According to GGA-PBE, Ti7B10N2 [R-3m] has a crystal density of 4.69 g/cm3, an E_compound − E_competing phases of 11 meV/atom, a cohesive energy (E_coh) of 6.98 eV atom⁻¹ and a density of states at the Fermi level of 0.16 per eV per atom.

At the GGA-PBE level, CeHf2O6 [P42/mnm] shows a crystal density of 7.90 g/cm3, an E_compound − E_competing phases of 82 meV/atom and a cohesive energy (E_coh) of 7.36 eV atom⁻¹.

According to r²SCAN+U, CsFeF4 [I41/a] has a formation energy per atom of -2.7 eV atom⁻¹.

At the PBEsol+DMFT at 600 K with a fixed double counting, paramagnetic level, Mn6CoB6 [Cmmm] (double counting: fixed, kelvin: 600) shows a paramagnetic DMFT band gap of 0.0 eV, a largest long-time local moment (z component, paramagnetic DMFT) of 1.7 μ_B and a maximum DMFT instantaneous local moment √⟨m_z²⟩ of 2.53 μ_B.

At the HSE06 hybrid DFT level, Sr2BiO3I [P21/m] shows a theoretical energy gap of 4.2 eV.

At the G0W0@r²SCAN level, (NH4)2S4 [C2] shows a theoretical difference between the direct and fundamental G0W0 band gaps without excitonic effects of 0.01 eV.

At the r2SCAN meta-GGA level, TiTcSi [Pnma] shows a formation energy per atom of -0.7 eV atom⁻¹.

At the GGA-PBE level, Tl2Ta4O11 [R32] (no spin) shows a theoretical energy gap of 2.6 eV.

At the r2SCAN meta-GGA level, Zr2AgB2 [P63/mmc] shows a crystal density of 7.11 g/cm3, an E_compound − E_competing phases of 98 meV/atom, a cohesive energy (E_coh) of 5.92 eV atom⁻¹ and a density of states at the Fermi level of 0.50 per eV per atom.

At the GGA-PBE level, Cr3Mn3BP2 [P-62m] shows a crystal density of 6.53 g/cm3, an E_compound − E_competing phases of 96 meV/atom, a cohesive energy (E_coh) of 4.52 eV atom⁻¹ and a density of states at the Fermi level of 0.67 per eV per atom.

According to r²SCAN+U, Co3As2O6 [I-43m] has a crystal density of 4.19 g/cm3.

At the r²SCAN+rVV10 level, cubic Laves phase HfW2 shows a formation energy per atom of -0.2 eV atom⁻¹.

According to GGA-PBEsol, YPt2Si2 [P4/nmm] has a crystal density of 10.53 g/cm3 and a density of states at the Fermi level of 0.48 per eV per atom.

At the r2SCAN meta-GGA level, K4MgTe3O12 [R-3m] shows a crystal density of 4.61 g/cm3, an E_compound − E_competing phases of 166 meV/atom, a cohesive energy (E_coh) of 3.75 eV atom⁻¹ and a density of states at the Fermi level of 0.27 per eV per atom.

At the r2SCAN meta-GGA level, Na2CuGaF7 [Imma] shows a theoretical energy gap of 1.0 eV.

According to r2SCAN meta-GGA, zircon-type CaCrO4 has a shear modulus of 31.2 GPa and a Young's modulus of 83 GPa.

At the r²SCAN+rVV10 level, CsRbCr2Br6 [P21] shows a formation energy per atom of -1.4 eV atom⁻¹.

At the HSEsol level, CsMg4P3 [P4/mmm] shows a formation energy per atom of -0.7 eV atom⁻¹.

At the HSE06 hybrid DFT level, Cu2CdCl4 [P-42m] shows a net magnetization of 0.0 μB/atom.

According to r²SCAN+U, LiNi2O4 [R-3m] has a net magnetization of 0.0 μB/atom.

According to r²SCAN+U, MnCr2O5 [Cc] has a cell volume per atom of 10 Å3/atom.

At the r²SCAN+U level, Ba2CoTi2O7 [C2/c] shows a highest magnetic moment on any atom of 2.49 μ_B, a magnetic polarization J of 0.00 T and a lowest energy among non-FM spin configurations, referenced to FM of -9 meV per magnetic atom.

According to r²SCAN+rVV10, Mn2WO6 [P-31c] has a highest magnetic moment on any atom of 4.04 μ_B, a magnetic polarization J of 0.25 T and a lowest energy among non-FM spin configurations, referenced to FM of -69 meV per magnetic atom.

As measured, MnSe (P63mc) has a volume of 24.70 Å³/atom (diffraction). At the r²SCAN+rVV10 level, MnSe [P4/nmm] shows a cell volume per atom of 23 Å3/atom.

According to GGA-PBE, marcasite-type RuTe2 [Pnnm] has a net magnetization of 0.0 μB/atom.

At the r2SCAN meta-GGA level, NaFePd2 [Fm-3m] shows a net magnetization of 1.0 μB/atom.

According to GGA-PBE, AlPO4 [Cm] has a net magnetization of 0.0 μB/atom.

At the HSE06 hybrid DFT level, CaAl2Si2 [P-3m1] shows a net magnetization of 0.0 μB/atom.

At the r2SCAN meta-GGA level, CeRuAl [P-62m] shows a cell volume per atom of 19 Å3/atom.

At the HSE06 hybrid DFT level, Tl2Ag3InTe4 [Pmn21] shows a theoretical minimum direct band gap of 0.94 eV.

At the r2SCAN meta-GGA level, Mn2CuGe [P4/mmm] shows a lowest energy among non-FM spin configurations, referenced to FM of -53 meV per magnetic atom.

According to r2SCAN meta-GGA, CsCu2NiF9 [Cmmm] has a highest magnetic moment on any atom of 1.79 μ_B, a magnetic polarization J of 0.00 T, an absolute value of the spin polarization at EF of 0.0 % and a lowest energy among non-FM spin configurations, referenced to FM of -104 meV per magnetic atom.